DFT results

At the PBEsol level, CdIn2Te4 (cadmium indium telluride) in I4/m, tetragonal (remark: without LO-TO splitting) shows a highest-frequency Γ mode without LO–TO splitting of 186 1/cm. When CdIn2Te4 (I-42m) is measured, the highest zone-centre phonon is 169 cm⁻¹ (infrared reflectivity).

At the PET-MAD-S 1.6 (machine-learned potential) level, BeZn4Se5 (beryllium zinc selenide) in I-4m2, tetragonal (remark: without LO-TO splitting) shows a highest-frequency Γ mode without LO–TO splitting of 507 1/cm.

At the PBEsol level, BaSrSeSO8 in P3m1, trigonal (-0.5% biaxial strain in the (10-10) plane) (remark: without LO-TO splitting) shows a highest-frequency Γ mode without LO–TO splitting of 1138 1/cm.

At the PBEsol level, the Mg-Hf-Ir-Ga compound MgHfIrGa in F-43m, cubic (remark: without LO-TO splitting) shows a highest-frequency Γ mode without LO–TO splitting of 283 1/cm.

At the r2SCAN level, Rb2AuAgTe2 (rubidium gold silver telluride) in C2/m, monoclinic (on the lattice of Rb2AuAgSe2) (remark: without LO-TO splitting) shows a highest-frequency Γ mode without LO–TO splitting of 234 1/cm.

At the GFN1-xTB (tight binding) level, InGaAlAs3 (indium gallium aluminum arsenide) in P3m1, trigonal (remark: without LO-TO splitting) shows a highest-frequency Γ mode without LO–TO splitting of 326 1/cm.

At the r2SCAN level, Rb2HfCl2I4 in C2/m (remark: without LO-TO splitting) shows a highest-frequency Γ mode without LO–TO splitting of 292 1/cm.

At the r2SCAN level, the Ca-Mg-Pd compound Ca2MgPd2 in Immm, orthorhombic (+0.8% biaxial strain in the (001) plane) (remark: without LO-TO splitting) shows a highest-frequency Γ mode without LO–TO splitting of 269 1/cm.

According to r2SCAN, LaNiAs in P63/mmc (remark: without LO-TO splitting) has a highest-frequency Γ mode without LO–TO splitting of 225 1/cm.

At the PET-OMAD-S (machine-learned potential) level, In4SbP3 in Pm-3m (remark: without LO-TO splitting) shows a highest-frequency Γ mode without LO–TO splitting of 218 1/cm.

According to PBEsol, Sb2O5 in C2/c (remark: without LO-TO splitting) has a highest-frequency Γ mode without LO–TO splitting of 815 1/cm.

According to r2SCAN, Mg4SSeTe2 in Cm (remark: without LO-TO splitting) has a highest-frequency Γ mode without LO–TO splitting of 337 1/cm.